2H-SnS2 (space group P-3m1), +3% shear strain between [11-20] and [1-100] by PBE0 => calculated smallest direct gap 3.389 eV; vs expt.: unstrained SnS2 (P-3m1): smallest direct gap = 2.88 eV (optical measurement)
Sc2O3 (space group R-3) by PET-OMAD-S (machine-learned potential) => volume 12 Å³/atom; vs expt.: Sc2O3 (Ia-3): volume = 11.92 Å³/atom (diffraction)
PdNi2Ga (space group P4/mmm) by MACE-MPA-0 (machine-learned potential) => elastic constant C44 93.94 GPa, Poisson's ratio (Hill average) 0.313, longitudinal speed of sound in a polycrystal 5.184 km/s, transverse speed of sound in a polycrystal 2.706 km/s, elastic Debye temperature 385.9 K
La2InSi (space group Fm-3m) by WC => density of states within about 0.2 eV of the Fermi level 0.884 states/eV per atom, mean Fermi velocity 3.839 10⁵ m/s